Computed values

compound	symmetry	system	functional	remark	result	experimental value
C20H17N3O3	P1	at p = 0.5 GPa	HSE06+D3(BJ)	-	computed minimum direct band gap 4.103 eV	-
C10H6S2	P-1	-	SCC-DFTB+LJ (tight binding)	-	computed minimum direct band gap 2.830 eV	-
Mg2BeSeTe2	Imm2	-	mTASK	-	computed minimum direct band gap 3.533 eV	-
PtHf2Se6	R-3	-	evGW0@r2SCAN	-	computed minimum direct band gap 2.026 eV	-
alpha-bismuth sesquioxide	-	-	DFT (LDA)	-	computed minimum direct band gap 2.456 eV	Bi2O3 (β, tetragonal, P-421c): band gap = 2.58 eV
C11H7N	P21	+2.25% biaxial strain in the (001) plane	r2SCAN50	-	computed minimum direct band gap 5.835 eV	-
LiTaPtZn	F-43m	-	LAK	-	computed minimum direct band gap 1.621 eV	-
lead(IV) fluoride	C2/c	-	LC-ωPBE	-	computed minimum direct band gap 8.146 eV	-
stibnite Sb2S3	Pnma	-	PBEsol+D3(BJ)	-	computed minimum direct band gap 1.311 eV	smallest direct gap = 1.72 eV (single crystal, optical absorption)
Nb13CuO33	C2/m	-	CAM-B3LYP	doubtful: the k-mesh, or the interpolation on it, may be too coarse	computed minimum direct band gap 6.245 eV	-
FeC4O4	Ibam	+1% uniaxial strain along [100]	r2SCAN0	-	computed minimum direct band gap 4.247 eV	-
ZnLiKS2	I-4m2	-	SCAN+rVV10	-	computed minimum direct band gap 3.174 eV	-
β′-molybdic anhydride	-	at p = 1.5 GPa	DFT-HSE06	-	computed minimum direct band gap 2.978 eV	MoO3 (orthorhombic alpha-MoO3, Pnma): smallest direct gap = 3.2 eV (nanostructure, diffuse reflectance spectroscopy)
C16H15	P-1	at p = 0.5 GPa	r2SCAN+D3(BJ)	-	computed minimum direct band gap 1.201 eV	-
Zr2Cu4Te5S	Cm	ε_biax = +4.5% in the (001) plane	DFT-HSE06	-	computed minimum direct band gap 1.139 eV; energy difference ΔE with respect to the unstrained lattice 25.84 meV/atom; mean biaxial stress (tension positive) 3.536 GPa	-
ordered Sn0.2Si0.8C	Cm	-	DFT-r2SCAN	-	computed minimum direct band gap 1.695 eV	-
S	C2/c	at 3 GPa	LC-ωPBE	-	computed minimum direct band gap 7.694 eV	-
Li4RbCsAs2	Pmm2	-	AM05	-	computed minimum direct band gap 0.727 eV	-
Ru2AlLaO6	R3	-	DFT-HSE06	-	computed minimum direct band gap 1.688 eV	-
β-moly disilicide	P6_222	under uniaxial strain of -1.5% in the [11-20] direction, other dimensions fixed	DFT-HSE06	-	computed minimum direct band gap 1.113 eV; median optical transition energy E_med 4.303 eV; energy difference ΔE with respect to the unstrained lattice 4.612 meV/atom; uniaxial normal stress (compression negative) -7.362 GPa	-
KNa2YCl6	R3	+1.5% biaxial strain in the (0001) plane	DFT-PBEsol	-	computed minimum direct band gap 5.352 eV	-
GeBiTe3	R-3	lattice parameters set to GeSbTe3 values	HSE06+D3(BJ)	-	computed minimum direct band gap 0.589 eV	-
alpha-PbO2-type tin(IV) oxide	Pbcn	ε_biax = -3% in the (100) plane	DFT-HSE06	-	computed minimum direct band gap 3.266 eV; orientationally averaged effective hole mass (harmonic average) 1.504 m₀; median optical transition energy E_med 11.21 eV	SnO2 (Pbcn): band gap = 3.74 eV (film, optical transmission)
Ga3AlNa4O8	P1	-	DFT-HSE06	-	computed minimum direct band gap 5.004 eV	-